DFT results

We ran r²SCAN+SOC on InF3 in Pm-3m and found that its volume is 17.8 Å³/atom. In the lab, InF3 (R-3c) shows a volume of 15.19 Å³/atom (diffraction).

We ran r2SCAN on NbVO5 in Cm (-3.6% (001) biaxial strain) and found that its volume is 12.9 Å³/atom.